In the lab, HfRh (Pm-3m) shows a formation enthalpy of -191.6 kJ/mol, or -0.9929 eV/atom (experimental value quoted from Topor and Kleppa). At the rev-vdW-DF2 level, CsCl-type HfRh shows an E_f of -0.84 eV atom⁻¹.
When CrO2 (P42/mnm) is measured, the cohesive energy is 5.16 eV per atom. At the DFT (r2SCAN) level, rutile-type chromium(IV) oxide shows a crystal cohesive energy of 5.24 eV atom⁻¹.